Simulation summary

W10O29 (P2/m, monoclinic) by DFT (LDA) → volume 13.5 Å³/atom; vs lab value: volume 13.67 Å³/atom (diffraction)
hexagonal TiB2 by DFT (LDA) → energy of formation -1.14 eV/atom; vs lab value: formation enthalpy -77.4 kcal/mol (298 K, oxygen bomb calorimetry)
Be4B (P4/nmm) by r2SCAN+D4 → lattice constant a 3.340 Å, lattice constant c 6.980 Å; vs lab value: a = 3.365, c = 7.05 Å (tetragonal)
defect chalcopyrite HgIn2Te4 by BEEF-vdW → volume 38.2 Å³/atom; vs lab value: volume 33.81 Å³/atom (diffraction)
corundum-type Ti2O3 (R-3c) by revPBE+D3 → bulk modulus 224 GPa; vs lab value: bulk modulus 206.44 GPa (α-Al2O3 type, 296 K, isothermal, Hill average of single-crystal constants, ultrasonic pulse)
half-Heusler HfPdSn (F-43m, cubic) by optB88-vdW → lattice constant a 6.346 Å; vs lab value: a = 6.299 Å (diffraction)
Cu2NiSn (Fm-3m) by PBE+D3 → energy of formation 0.02 eV/atom; vs lab value: Cu2NiSn (alloy, Fm-3m): formation enthalpy -56.39 kJ/mol, or -0.1461 eV/atom (298 K, tin solution drop calorimetry)
cubic ZrO2 (Fm-3m) by vdW-DF-cx → TO phonon at Γ 254 cm⁻¹; vs lab value: zone-centre TO phonon 354 cm⁻¹ (fluorite)
CaTa4O11 (P6322, hexagonal) by DFT (r2SCAN) → cohesive energy 7.29 eV per atom
RbY(TeO3)2 (Pnma, orthorhombic) by vdW-DF3-opt2 → lattice constant a 13.561 Å, lattice constant b 6.109 Å, lattice constant c 8.424 Å; vs lab value: a = 13.728, b = 6.041, c = 8.632 Å (298 K, diffraction, on the paper's own axes)
Mn4Nb2O9 (P-3c1, trigonal) by r2SCAN+D3 (remark: D3 may have made this false) → computed least direct gap 2.10 eV
wulfenite (PbMoO4) (I41/a, tetragonal), on the r2SCAN structure by RPA → bulk modulus 73 GPa; vs lab value: bulk modulus 70.8 GPa (wulfenite, single crystal, 298 K, adiabatic)
Bi4O3(BO3)2 (P21/c, monoclinic) by BLYP (remark: of the electrons alone, at long wavelengths) → refractive index 2.29, birefringence 0.0697
rock salt NaF (Fm-3m, cubic), on the r2SCAN structure by DD-r2SCANH → computed band gap 13.16 eV; vs lab value: band gap 11.6 eV (NaCl structure)
KTaO3 (Pm-3m) by revPBE+D3 (remark: the highest polar mode's) → TO phonon at Γ 186 cm⁻¹
Cs2W3O9(TeO3) (P63) by r2SCANh, Reuss's bound, as under hydrostatic pressure → bulk modulus 46 GPa
delta-TaN (Fm-3m, cubic) by r2SCANh → energy of formation -0.95 eV/atom; vs lab value: TaN (phase not stated): formation enthalpy -252.3 kJ/mol (298 K)
Sc3CrO6 (R-3, rhombohedral) by DFT (r2SCAN) → volume 11.3 Å³/atom
La4Ni3O10 (Cmce, orthorhombic) by hybrid DFT (HSE06) → computed band gap 0.00 eV
YGa2 (P6/mmm) by B3LYP → energy of formation -0.70 eV/atom; vs lab value: formation enthalpy -204 kJ/mol (give or take 0.024, by direct synthesis calorimetry)
TiAl3-type TaPd3 by hybrid DFT (HSE06) → lattice constant a 3.889 Å, lattice constant c 7.986 Å; vs lab value: a = 3.88, c = 7.978 Å (D022)
SrFe12O19 (P63/mmc) by r2SCAN+rVV10 (remark: the highest polar mode's) → TO phonon at Γ 672 cm⁻¹
Bi12SiO20 (I23, cubic) by revTPSS → isotropic shear modulus 33.6 GPa, isotropic Young's modulus 85.2 GPa, isotropic Poisson's ratio 0.270, elastic constant C11 127 GPa, elastic constant C12 28.8 GPa, elastic constant C13 28.8 GPa; vs lab value: shear modulus 33 GPa, Young's modulus 84 GPa, Poisson's ratio 0.28, C11 128 GPa (cubic, single crystal), C12 28 GPa (295 K)
Cs (Fm-3m, cubic) by PBE+D3 → volume 110.6 Å³/atom; vs lab value: Cs (Im-3m): volume 110.45 Å³/atom (5 K, diffraction)
Pr3Ga3Ge2O10S3 (P-62c) by rev-vdW-DF2 → lattice constant a 10.118 Å, lattice constant c 7.411 Å
CdCl2-type NiI2 by PBE0 → computed band gap 3.17 eV; vs lab value: optical gap 1.58 eV (assuming an indirect gap, at 7 K, from a Tauc plot of photocurrent, on a thick exfoliated flake)
α-GaF3, on the r2SCAN structure by RPA → cohesive energy 4.04 eV per atom; vs lab value: cohesive energy 4.35 eV per atom (heats of formation)
Magnéli phase Ti4O7 by RPBE → computed band gap 0.00 eV; vs lab value: Ti4O7 (phase not stated): optical gap 0.25 eV (low-temperature phase, approximate, optical absorption onset)
FeB-type YPt (Pnma, orthorhombic) by B3LYP → lattice constant a 7.140 Å, lattice constant b 4.549 Å, lattice constant c 5.646 Å
CaI2 (P-3m1, trigonal) by DFT (r2SCAN) → cohesive energy 3.40 eV per atom; vs lab value: cohesive energy 224.7 kcal/mol
chalcopyrite ZnSnP2 (I-42d, tetragonal), on the r2SCAN structure by AFQMC (remark: in a supercell of 8 atoms, carried to the infinite crystal by the RPA) → volume 22.4 Å³/atom
Cs2HgSn3S8 (P212121, orthorhombic) by rVV10 → energy of formation -0.64 eV/atom